DFT results

According to vdW-DF-C09, HgGaSeTe (space group P4/mmm, tetragonal) has a theoretical bandgap of 0.00 eV.
Experiment gives unstrained CaAg (Cmcm) a volume of 27.22 Å³/atom (diffraction). According to r²SCAN, CaAg (space group Cmcm) (+1% biaxial strain in the (001) plane) has a cell volume per atom of 27.2 Å³ per atom.
According to GGA-PBE, Cu$_{2}$InAlO$_{4}$ (space group P$\bar{3}$m1, trigonal) (-1% uniaxial strain along [0001]) has a lattice parameter a of 3.122 angstrom, a c of 11.55 angstrom, a crystal density of 5.668 g/cm³, an average nearest-neighbor distance of 1.910 angstrom, a minimum distance from In to its nearest neighbors of 2.152 angstrom and a longest In–X distance (X = first-shell neighbor) of 2.152 angstrom.
At the r²SCAN level, W$_{2}$MoReS$_{8}$ (space group P$\bar{6}$m2, hexagonal) (+1.5% shear strain between [1-100] and [0001]) shows a magnetic moment of 0.07 μ_B/atom.